First-principles data

Task: estimate the SCAN result for Co₃Cu in P3̄m1, #164.
Answer: average DOS within approximately ±0.2 eV of the Fermi level 0.556 states/eV per atom, spin polarisation in the vicinity of the Fermi level -53.22 % and maximum spin magnetic moment on a single atom 1.809 Bohr magnetons

Experimentally, NbRu (P4/mmm) at ambient pressure has a volume of 15.21 Å³/atom (diffraction).
Q: What does PET-OMat-S (machine-learned potential) give for β′-NbRu (at 20 GPa)?
A: The volume per atom is 14.9 Å³ per atom.

In the lab, unstrained BeSe (sphalerite, F-43m) shows a density of 4.315 g/cm³.
Task: estimate the PBEsol result for wurtzite beryllium selenide (-3% biaxial strain in the (0001) plane).
Answer: lattice parameter along the a axis 3.511 angstrom, length of lattice vector c 6.036 angstrom, density 4.536 g/cc, nearest-neighbor distance averaged over all atoms 2.177 angstrom, minimum first-shell distance around Be 2.177 angstrom and maximum first-shell bond length around beryllium 2.223 angstrom

Task: estimate the PBE result for a sheet of HfZr2Se6.
Answer: electron affinity χ 5.18 eV

Task: estimate the r2SCAN result for TaCrMoC3 in P3m1 (+2% biaxial strain in the (0001) plane).
Answer: average DOS within approximately ±0.2 eV of the Fermi level 0.452 states/eV per atom, spin polarisation in the vicinity of the Fermi level 13.85 % and maximum spin magnetic moment on a single atom 2.049 Bohr magnetons

Q: What does PBE give for Al₄AsSb₃ in Cm, #8 (-1.5% biaxial strain in the (010) plane)?
A: The computed bandgap energy is 0.76 eV.

Task: estimate the GW (G0W0 from PBEsol) result for Li₂TaNbO₆ in Amm2, #38.
Answer: computed bandgap energy 5.68 eV

Q: What does PBEsol give for Sn2CdZnO4 in P4/mmm?
A: The average DOS within approximately ±0.2 eV of the Fermi level is 0.177 states/eV per atom, the GH is 34.87 GPa, the Young's modulus E in the Hill approximation is 95.71 GPa, the C11 is 181.1 GPa, the C12 is 94.45 GPa and the C13 is 96.13 GPa.

Q: What does r2SCAN give for Sn₂Si₄C₃Ge₃ in P3m1, #156 (-0.8% uniaxial strain along [1-100])?
A: The average DOS within approximately ±0.4 eV of the Fermi level is 0.155 states/eV per atom.

Task: estimate the LDA result for SbBN₂ in Pmma, #51.
Answer: average DOS within approximately ±0.2 eV of the Fermi level 0.473 states/eV per atom

Q: What does PBE give for nickel(II) selenide in R3̄m, #166?
A: The average DOS within approximately ±0.4 eV of the Fermi level is 0.747 states/eV per atom and the maximum spin magnetic moment on a single atom is 0.287 Bohr magnetons.

Task: estimate the PBE result for ZrIr₄Zn in F4̄3m, #216.
Answer: average DOS within approximately ±0.2 eV of the Fermi level 0.782 states/eV per atom

Task: estimate the PBE result for MnFe₂Co in C2/m, #12 (-2.4% uniaxial strain along [100]).
Answer: volume per atom 11.3 Å³ per atom

Q: What does r2SCAN give for CuZnInSb₂ in Pmmm, #47 (remark: doubtful)?
A: The total density of states (TDOS) at EF is 0.441 states/eV per atom.

Task: estimate the PBEsol result for post-perovskite calcium iridate.
Answer: formation energy per atom -1.77 eV atom⁻¹

Task: estimate the PBEsol result for Cu₆InAuS₄ in R3̄, #148 (-0.5% biaxial strain in the (10-10) plane) (remark: doubtful).
Answer: average DOS within approximately ±0.4 eV of the Fermi level 0.224 states/eV per atom